Relaxed structures from a DFT study of B on O's site in BaTiO3 (R3m)

They can include metastable forms and reference structures, such as a clean host or a free molecule. Learned potentials proposed many of the starting structures, and made any amorphous part.

A periodic cell (BBa12O35Ti12, charge +4, net moment 1 μB), relaxed in DD-RSH-CAM:
60
Lattice="-5.6797 6.5584 -4.6628 2.8399 8.198 4.6628 5.6797 6.5584 -4.6628" pbc="T T T"
O 1.495 12.291 -7.051
Ba 0.023 9.879 -6.965
O -1.458 12.155 -6.98
O -2.86 9.763 -6.916
O 2.881 9.803 -6.873
Ti 0.018 13.174 -5.807
Ba 2.889 11.867 -4.842
O -2.808 6.515 -4.591
Ba 0.045 6.593 -4.641
Ba 5.681 6.591 -4.621
O -1.377 9.058 -4.567
O 4.256 14.038 -4.573
Ba 0.046 16.386 -4.62
O 2.876 16.401 -4.56
O 1.441 18.817 -4.607
O 2.843 6.45 -4.515
O 0.044 11.433 -4.537
O -1.463 13.944 -4.471
O 1.494 14.052 -4.547
O 1.557 9.103 -4.429
O 3.84 9.322 -4.106
B 2.573 9.632 -3.688
Ti 2.856 14.861 -3.601
Ti -2.931 5.06 -3.538
Ti 5.884 9.847 -3.507
Ti -0.215 9.896 -3.545
O 2.264 10.387 -2.593
Ba 0.018 3.339 -2.316
O -1.362 5.814 -2.3
Ba -2.84 8.25 -2.315
O 7.019 10.628 -2.277
O -1.334 10.653 -2.269
Ba 0.011 13.182 -2.335
Ba 5.712 13.186 -2.333
O 1.341 5.724 -2.181
O 0.057 8.195 -2.229
O 5.63 8.215 -2.25
O -2.834 13.035 -2.172
O 2.888 13.007 -2.23
O -1.379 15.578 -2.218
O 1.419 15.62 -2.235
O 4.307 15.647 -2.207
Ba 2.902 7.812 -1.994
Ti -0.012 6.619 -1.286
Ti 0.009 16.39 -1.329
Ti 5.673 16.422 -1.329
Ti -2.794 11.617 -1.098
Ti 2.804 11.666 -1.008
Ba 2.792 4.95 0.037
Ba 0.018 9.824 0.022
O 1.426 12.242 -0.031
O 4.258 12.175 -0.041
O -1.408 12.304 0.042
O 1.33 2.468 0.068
O 2.867 9.779 0.087
O -0.099 4.835 0.197
O 1.46 7.412 0.188
Ti 2.867 8.26 1.121
Ti 5.826 13.135 1.135
O 1.437 9.093 2.537

A periodic cell (BBa12O35Ti12, charge +3), relaxed in DD-RSH-CAM with forces of up to 0.13 eV/Å left:
60
Lattice="-5.6797 6.5584 -4.6628 2.8399 8.198 4.6628 5.6797 6.5584 -4.6628" pbc="T T T"
O -2.843 9.794 -6.89
O 2.849 9.791 -6.893
Ba 0.091 9.851 -6.928
O -1.392 12.277 -6.898
O 1.437 12.29 -6.915
O 0.008 14.644 -6.925
Ti 0.157 13.228 -5.863
Ti -2.703 8.277 -5.804
Ba -5.611 6.603 -4.669
Ba 2.854 11.529 -4.683
Ba 0.082 6.602 -4.644
O -1.429 9.009 -4.579
O 1.377 9.036 -4.565
O 4.226 9 -4.606
Ba -2.758 11.527 -4.599
O 1.422 13.912 -4.629
O -1.434 13.951 -4.564
O 2.851 6.403 -4.528
O -2.838 6.537 -4.537
O -4.254 9.064 -4.52
O -0.014 11.395 -4.548
O 4.219 13.962 -4.529
O 2.83 16.344 -4.535
O 1.485 18.83 -4.489
Ba 0.179 16.266 -4.362
Ti 5.656 9.809 -3.788
Ti 0.063 9.859 -3.6
Ti 2.989 14.778 -3.523
Ti 3.138 5.009 -3.396
Ti -2.725 5.092 -3.447
Ba 5.841 13.365 -2.357
O -1.439 5.724 -2.302
O 1.408 5.685 -2.305
Ba -2.746 8.224 -2.27
Ba 2.87 8.227 -2.308
O 1.313 10.643 -2.284
O 2.714 13.104 -2.297
Ba -0.056 13.187 -2.343
O 4.266 15.572 -2.255
O 0.012 8.099 -2.239
O -1.618 10.647 -2.189
O -2.891 13.013 -2.176
O 5.874 10.728 -2.104
O 1.374 15.606 -2.138
B 4.598 11.012 -1.735
Ti 2.529 11.614 -1.292
Ti 5.744 16.483 -1.273
Ti 0.191 6.568 -1.235
Ti -2.618 11.629 -0.983
O 4.383 11.783 -0.619
O -0.023 4.832 -0.014
O 1.418 7.298 0
Ba 0.024 9.814 -0.003
O 2.766 9.72 0.08
O -1.355 12.301 0.068
O 1.452 12.321 0.098
Ti 2.968 8.283 1.099
Ba 2.909 11.471 2.24
O 4.218 9.005 2.382
O 1.381 9.087 2.435

A periodic cell (BBa12O35Ti12, charge +2, net moment 1 μB), relaxed in DD-RSH-CAM with forces of up to 0.11 eV/Å left:
60
Lattice="-5.6797 6.5584 -4.6628 2.8399 8.198 4.6628 5.6797 6.5584 -4.6628" pbc="T T T"
O -2.816 9.794 -6.854
O 2.818 9.793 -6.882
O 1.391 12.395 -6.867
O -1.311 12.416 -6.849
Ti -0.008 12.876 -5.649
O 4.358 9.062 -4.685
Ba -2.811 11.47 -4.684
Ba 2.83 11.463 -4.664
Ba 2.819 21.252 -4.682
O 2.859 6.493 -4.565
O -4.18 8.957 -4.557
O 0.017 11.456 -4.579
O -1.386 13.931 -4.56
O 4.216 13.939 -4.566
O 1.422 13.966 -4.595
O -2.827 6.504 -4.529
O -1.355 9.033 -4.526
O 1.375 9.032 -4.526
O 2.847 16.317 -4.545
O 1.398 18.86 -4.549
Ba 0.109 16.391 -4.394
Ti 5.76 9.884 -3.884
Ti 2.868 14.739 -3.607
Ti -0.013 9.678 -3.509
Ba 5.705 13.145 -2.367
O 1.363 5.757 -2.281
Ba 2.692 8.03 -2.344
Ba -2.823 8.201 -2.304
O -0.024 8.196 -2.258
O -4.165 10.728 -2.3
Ba -0.036 13.133 -2.276
Ba 2.848 17.989 -2.339
O -1.391 5.763 -2.237
O 5.047 9.209 -2.152
O -1.42 10.695 -2.216
O 1.501 10.664 -2.215
O 2.848 13.034 -2.235
O -2.815 13.094 -2.213
O -1.349 15.596 -2.196
O 1.406 15.574 -2.191
O 4.3 15.572 -2.241
B 4.404 10.328 -2.14
Ti -0.028 6.473 -1.295
Ti -2.855 11.478 -1.321
Ti 5.692 16.387 -1.314
Ti 2.655 11.567 -1.155
Ti -0.001 16.377 -1.226
O 0.048 4.964 -0.046
Ba -0.026 9.827 0.002
Ba 2.84 14.743 -0.044
O 1.496 7.392 0.083
O 2.846 9.773 0.135
O -1.369 12.341 0.148
O 1.402 12.294 0.113
O 4.317 12.291 0.081
Ti 2.841 8.191 1.03
Ti 5.666 13.086 1.012
Ti -0.074 13.155 1.108
Ba 2.84 11.441 2.233
O 1.374 9.021 2.414

A periodic cell (BBa12O35Ti12, charge +1), relaxed in DD-RSH-CAM with forces of up to 0.15 eV/Å left:
60
Lattice="-5.6797 6.5584 -4.6628 2.8399 8.198 4.6628 5.6797 6.5584 -4.6628" pbc="T T T"
O -2.82 9.8 -6.853
O 2.809 9.793 -6.886
O 1.359 12.428 -6.86
O -1.336 12.41 -6.844
Ti -0.019 12.882 -5.646
O 4.317 9.038 -4.727
Ba -2.822 11.458 -4.669
Ba 2.828 11.479 -4.667
Ba 2.828 21.252 -4.664
O 2.859 6.5 -4.566
O -4.14 8.944 -4.558
O 0.019 11.46 -4.578
O 1.41 13.976 -4.584
O 4.202 13.953 -4.566
O -2.82 6.494 -4.541
O -1.343 9.034 -4.528
O 1.381 9.027 -4.534
O -1.399 13.923 -4.546
O 2.843 16.333 -4.544
O 1.403 18.871 -4.539
Ba 0.063 16.393 -4.42
Ti 5.684 9.876 -3.886
Ti 2.851 14.753 -3.595
Ti -0.01 9.673 -3.499
Ba 5.691 13.11 -2.382
O 1.373 5.771 -2.297
Ba 2.712 8.064 -2.32
Ba -2.841 8.207 -2.307
O -0.021 8.211 -2.261
O -4.131 10.751 -2.279
Ba -0.014 13.13 -2.279
Ba 2.841 17.992 -2.33
O -1.399 5.772 -2.246
O 5.09 9.166 -2.175
B 4.458 10.355 -2.218
O 1.523 10.647 -2.222
O -1.398 10.7 -2.214
O 2.862 13.03 -2.237
O -2.807 13.11 -2.198
O -1.359 15.595 -2.192
O 1.412 15.575 -2.199
O 4.289 15.572 -2.242
Ti -0.023 6.462 -1.288
Ti -2.846 11.486 -1.298
Ti 5.686 16.385 -1.305
Ti 2.727 11.514 -1.183
Ti -0.027 16.39 -1.209
O 0.052 4.98 -0.099
Ba -0.024 9.819 0.004
Ba 2.84 14.739 -0.048
O 1.485 7.383 0.087
O 1.394 12.289 0.138
O 4.32 12.3 0.096
O 2.819 9.759 0.173
O -1.366 12.337 0.152
Ti 5.666 13.105 1.027
Ti 2.824 8.179 1.061
Ti -0.029 13.13 1.089
Ba 2.842 11.442 2.231
O 1.364 9.005 2.414

A periodic cell (BBa12O35Ti12, charge -1, net moment 2 μB), relaxed in DD-RSH-CAM with forces of up to 0.19 eV/Å left:
60
Lattice="-5.6797 6.5584 -4.6628 2.8399 8.198 4.6628 5.6797 6.5584 -4.6628" pbc="T T T"
O -2.824 9.8 -6.91
O 2.833 9.787 -6.861
O -1.368 12.311 -6.879
O 1.406 12.29 -6.89
O 0.062 14.653 -6.932
Ti -0.013 13.128 -5.954
Ba -0.019 6.593 -4.664
Ba -2.822 11.476 -4.678
Ba 2.812 11.496 -4.685
O -2.834 6.492 -4.56
O -4.113 8.947 -4.64
O -1.331 9.036 -4.553
O 4.344 8.993 -4.636
O 1.452 13.964 -4.558
Ba 0.014 16.387 -4.637
O 2.839 16.356 -4.554
O 2.851 6.519 -4.542
O 1.423 9.047 -4.529
O 0.009 11.437 -4.544
O 4.215 13.947 -4.524
Ti 5.678 9.837 -3.665
Ti 0.004 9.861 -3.584
Ti 2.782 14.749 -3.562
Ba -2.818 8.195 -2.345
Ba 2.808 8.173 -2.338
B 4.284 10.637 -2.256
O -4.146 10.652 -2.263
Ba -0.053 13.14 -2.346
Ba 5.673 13.148 -2.345
Ba 2.821 18.02 -2.335
O -1.381 5.776 -2.197
O 1.395 5.767 -2.223
O 0.006 8.153 -2.197
O -1.436 10.672 -2.226
O 1.37 10.698 -2.212
O -2.833 13.064 -2.215
O 2.767 13.139 -2.222
O -1.371 15.591 -2.244
O 1.421 15.585 -2.248
O 4.31 15.604 -2.193
Ti -0.01 6.539 -1.258
Ti -2.856 11.454 -1.283
Ti 5.683 16.405 -1.261
Ti 2.677 11.559 -1.208
Ti -0.061 16.427 -1.247
O 0.059 4.875 0.026
Ba -0.051 9.818 0.007
O 1.463 7.391 0.123
O 4.237 7.409 0.079
O 2.786 9.79 0.149
O -1.39 12.315 0.129
O 7.051 12.304 0.086
O 1.36 12.32 0.2
O 4.271 12.365 0.153
Ti 2.814 8.214 1.055
Ti -0.056 13.132 1.082
Ti 5.653 13.111 1.054
Ba 2.824 11.484 2.315
O 1.394 9.02 2.43
Ba 2.826 8.177 4.641

A periodic cell (BBa12O35Ti12, charge -2, net moment 1 μB), relaxed in DD-RSH-CAM with forces of up to 0.17 eV/Å left:
60
Lattice="-5.6797 6.5584 -4.6628 2.8399 8.198 4.6628 5.6797 6.5584 -4.6628" pbc="T T T"
O -2.808 9.806 -6.942
O 2.844 9.786 -6.873
O -1.358 12.293 -6.884
O 1.418 12.27 -6.892
O 0.081 14.619 -6.922
Ti 2.791 8.26 -5.854
Ti -0.034 13.11 -5.92
O -4.097 8.972 -4.688
Ba 2.803 11.476 -4.656
O -2.837 6.514 -4.58
O 2.87 6.49 -4.557
Ba -0.022 6.602 -4.64
O -1.331 9.03 -4.576
O 1.474 9.004 -4.589
O 4.32 8.98 -4.638
O -1.434 13.955 -4.589
O 1.46 13.957 -4.559
O 4.252 13.95 -4.578
Ba -0.018 16.374 -4.621
O 2.839 16.393 -4.604
O 1.399 18.827 -4.627
O 0.015 11.421 -4.546
Ti 5.664 9.784 -3.531
Ti -0.07 9.854 -3.489
Ti 2.744 14.721 -3.495
Ba -0.047 3.284 -2.307
O 1.446 5.756 -2.293
Ba -2.824 8.184 -2.303
O 0.019 8.206 -2.259
Ba 2.784 8.172 -2.324
O -4.18 10.639 -2.283
O -1.429 10.643 -2.274
Ba -0.075 13.123 -2.342
Ba 5.66 13.168 -2.337
O -1.354 15.588 -2.254
O 1.474 15.58 -2.298
Ba 2.814 18.023 -2.325
O -1.391 5.794 -2.228
O 1.367 10.7 -2.221
B 4.257 10.678 -2.243
O -2.834 13.044 -2.223
O 2.773 13.183 -2.246
O 4.33 15.602 -2.214
Ti -0.064 6.489 -1.178
Ti -2.94 11.451 -1.213
Ti 2.702 11.516 -1.191
Ti -0.081 16.44 -1.216
O 0.075 5.002 -0.066
Ba 2.835 4.939 0
Ba -0.073 9.817 0.022
Ba 8.475 14.73 -0.02
O 1.476 7.42 0.1
O 2.784 9.823 0.145
O -1.387 12.317 0.112
O 4.259 12.36 0.145
O 1.349 12.352 0.203
Ti 2.762 8.248 1.098
Ti -0.069 13.148 1.082
Ti 5.576 13.127 1.106
O 1.445 8.995 2.402

A periodic cell (BBa12O35Ti12, net moment 3 μB), relaxed in DD-RSH-CAM with forces of up to 0.18 eV/Å left:
60
Lattice="-5.6797 6.5584 -4.6628 2.8399 8.198 4.6628 5.6797 6.5584 -4.6628" pbc="T T T"
O -2.834 9.794 -6.896
O 2.84 9.783 -6.87
O -1.362 12.319 -6.883
O 1.419 12.285 -6.91
O 0.055 14.672 -6.923
Ti -0.038 13.148 -5.937
Ba -0.016 6.607 -4.658
Ba 2.814 11.491 -4.684
O -2.847 6.498 -4.551
O -4.192 8.981 -4.606
O 4.356 8.998 -4.609
O 1.456 13.956 -4.55
Ba 0.023 16.376 -4.624
O 2.843 6.513 -4.546
O -1.358 9.046 -4.542
O 1.415 9.052 -4.535
O 0.006 11.434 -4.548
O 4.214 13.936 -4.52
O 2.834 16.342 -4.541
Ti 5.755 9.794 -3.699
Ti -0.006 9.863 -3.595
Ti 2.808 14.738 -3.585
Ba -0.073 13.148 -2.363
Ba -2.816 8.189 -2.329
Ba 2.792 8.165 -2.345
O -4.182 10.641 -2.258
Ba 5.682 13.161 -2.342
Ba 2.823 18.029 -2.337
O -1.377 5.76 -2.208
O 1.392 5.762 -2.227
O 0 8.143 -2.195
O -1.457 10.675 -2.223
O 1.369 10.713 -2.188
B 4.259 10.65 -2.248
O -2.844 13.055 -2.221
O 2.759 13.129 -2.19
O -1.374 15.597 -2.233
O 1.39 15.6 -2.224
O 4.308 15.604 -2.195
Ti -0.008 6.537 -1.272
Ti -2.873 11.46 -1.292
Ti -0.024 16.409 -1.281
Ti 5.674 16.408 -1.269
Ti 2.614 11.598 -1.151
Ba 2.859 4.934 -0.026
Ba -0.061 9.817 0.008
Ba 8.485 14.732 -0.027
O 0.064 4.851 0.056
O 1.465 7.395 0.117
O 4.245 7.403 0.065
O 2.793 9.798 0.138
O -1.387 12.32 0.122
O 1.37 12.312 0.134
O 4.261 12.349 0.142
O 7.044 12.299 0.095
Ti 5.643 13.11 1.042
Ti 2.799 8.227 1.05
Ti -0.102 13.164 1.103
Ba 2.819 11.484 2.31
O 1.398 9.018 2.418

A periodic cell (BBa12O35Ti12, net moment 1 μB), relaxed in DD-RSH-CAM:
60
Lattice="-5.6797 6.5584 -4.6628 2.8399 8.198 4.6628 5.6797 6.5584 -4.6628" pbc="T T T"
O -2.85 9.8 -6.919
O 2.829 9.783 -6.855
O -1.367 12.298 -6.886
O 1.425 12.263 -6.895
O 0.072 14.624 -6.915
O 1.459 17.228 -6.913
Ti -0.019 13.124 -5.941
Ba -0.031 6.606 -4.661
Ba -2.81 11.484 -4.694
Ba 2.811 11.509 -4.702
O -2.845 6.488 -4.552
O -4.141 8.964 -4.617
O -1.339 9.043 -4.553
O 1.444 13.951 -4.552
Ba 0.016 16.353 -4.624
O 2.819 16.35 -4.551
O 2.84 6.508 -4.545
O 1.411 9.033 -4.528
O 4.321 9.068 -4.543
O 0.014 11.424 -4.537
O 4.201 13.948 -4.512
Ti 5.747 9.851 -3.694
Ti 0.006 9.842 -3.602
Ti 2.793 14.749 -3.585
Ba -0.071 13.147 -2.353
Ba 5.685 13.181 -2.363
O 1.39 5.77 -2.255
Ba 2.81 8.138 -2.327
Ba -2.825 8.196 -2.341
Ba 2.812 18.023 -2.345
O -1.379 5.78 -2.203
O 0.009 8.161 -2.199
B 4.275 10.625 -2.233
O -1.455 10.68 -2.213
O 1.473 10.702 -2.219
O -2.85 13.058 -2.212
O 2.752 13.153 -2.195
O -1.389 15.586 -2.238
O 1.381 15.605 -2.236
O 4.296 15.609 -2.2
Ti 0.006 6.538 -1.281
Ti -2.871 11.462 -1.287
Ti -0.051 16.42 -1.274
Ti 5.652 16.407 -1.261
Ti 2.635 11.63 -1.166
O 0.076 4.878 0.019
Ba -0.05 9.823 0.003
Ba 8.493 14.749 -0.014
O 1.452 7.388 0.116
O 4.231 7.399 0.074
O -1.4 12.315 0.124
O 4.281 12.319 0.078
O 7.042 12.303 0.086
O 2.775 9.777 0.176
O 1.369 12.309 0.188
Ti 5.653 13.097 1.03
Ti 2.806 8.216 1.059
Ti -0.091 13.15 1.094
Ba 2.813 11.481 2.307
O 1.377 9.023 2.464

A periodic cell (BBa12O35Ti12, charge -3), relaxed in HSE06 with forces of up to 0.14 eV/Å left:
60
Lattice="-5.6797 6.5584 -4.6628 2.8399 8.198 4.6628 5.6797 6.5584 -4.6628" pbc="T T T"
Ba -0.02 9.815 -6.972
O -2.821 9.83 -6.935
O 2.835 9.807 -6.896
O -1.376 12.312 -6.89
O 1.396 12.294 -6.896
O 0.066 14.664 -6.942
Ti -0.021 13.132 -5.923
Ti 2.851 8.249 -5.843
Ti -2.885 8.251 -5.814
O 4.281 8.948 -4.691
O -4.127 8.958 -4.691
Ba -2.829 11.488 -4.657
O -2.834 6.526 -4.584
O 2.844 6.516 -4.57
Ba -0.017 6.601 -4.641
O -1.38 9.006 -4.606
O 1.437 9.012 -4.597
O 0.003 11.434 -4.562
Ba 2.823 11.482 -4.645
O -1.423 13.949 -4.589
O 4.27 13.949 -4.593
O 1.459 13.958 -4.579
Ba 0.011 16.377 -4.605
O 2.852 16.421 -4.619
Ti 0.014 9.877 -3.475
Ti 5.618 9.863 -3.474
Ti 2.777 14.709 -3.453
Ba -0.02 3.279 -2.292
O 1.417 5.763 -2.255
Ba -2.81 8.184 -2.302
O 0.006 8.184 -2.256
Ba 2.801 8.178 -2.329
O -4.168 10.644 -2.288
O -1.434 10.656 -2.271
O 1.327 10.651 -2.274
B 4.272 10.654 -2.257
Ba -0.036 13.133 -2.325
O 2.792 13.198 -2.276
Ba 5.671 13.153 -2.335
O -1.367 15.575 -2.263
O 1.478 15.58 -2.303
O -1.396 5.77 -2.227
O -2.825 13.067 -2.225
O 4.308 15.594 -2.244
Ti -0.038 6.488 -1.189
Ti -2.884 11.42 -1.232
Ti 2.818 11.459 -1.189
O 0.06 4.949 -0.022
Ba -0.052 9.807 0.024
Ba 8.497 14.744 -0.017
O 1.478 7.4 0.099
O 2.799 9.811 0.146
O -1.402 12.32 0.106
O 7.054 12.308 0.07
O 1.328 12.344 0.174
O 4.243 12.36 0.156
Ti 2.803 8.237 1.113
Ti -0.043 13.112 1.089
Ti 5.623 13.101 1.09
O 1.427 9.003 2.391

A periodic cell (BBa12O35Ti12, charge -3), relaxed in DD-RSH-CAM with forces of up to 0.12 eV/Å left:
60
Lattice="-5.6797 6.5584 -4.6628 2.8399 8.198 4.6628 5.6797 6.5584 -4.6628" pbc="T T T"
Ba -0.016 9.817 -6.971
O -2.815 9.83 -6.938
O 2.833 9.804 -6.895
O -1.369 12.315 -6.886
O 1.389 12.297 -6.9
O 0.069 14.651 -6.943
Ti -0.019 13.13 -5.923
Ti -2.882 8.244 -5.816
Ti 2.845 8.242 -5.841
O 4.283 8.946 -4.699
O -4.113 8.953 -4.701
Ba -2.833 11.487 -4.661
Ba 2.813 11.484 -4.652
O -2.833 6.527 -4.585
O 2.848 6.515 -4.57
Ba -0.013 6.595 -4.643
O -1.375 9.006 -4.606
O 1.44 9.008 -4.598
O -0.002 11.423 -4.556
O 4.267 13.95 -4.588
O -1.424 13.952 -4.59
O 1.462 13.965 -4.574
Ba 0.005 16.378 -4.611
O 2.852 16.417 -4.617
Ti 0.005 9.875 -3.474
Ti 5.61 9.871 -3.481
Ti 2.774 14.717 -3.457
Ba -0.016 3.275 -2.295
O 1.41 5.76 -2.254
Ba -2.818 8.182 -2.306
O 0.002 8.183 -2.256
Ba 2.798 8.176 -2.329
O -4.152 10.645 -2.288
O -1.432 10.651 -2.271
O 1.317 10.652 -2.272
B 4.272 10.654 -2.26
Ba -0.033 13.133 -2.327
O 2.784 13.207 -2.276
Ba 5.671 13.157 -2.336
O -1.364 15.574 -2.264
O 1.48 15.583 -2.296
O -1.39 5.777 -2.222
O -2.823 13.056 -2.222
O 4.31 15.598 -2.244
Ti -0.036 6.494 -1.191
Ti -2.885 11.423 -1.231
Ti 2.816 11.459 -1.206
O 0.062 4.95 -0.032
Ba -0.047 9.808 0.027
Ba 8.502 14.746 -0.018
O 1.48 7.402 0.104
O -1.396 12.321 0.109
O 7.053 12.306 0.07
O 2.79 9.804 0.154
O 1.318 12.353 0.185
O 4.25 12.372 0.166
Ti 2.801 8.238 1.116
Ti -0.045 13.108 1.095
Ti 5.622 13.1 1.096
O 1.429 9.008 2.392
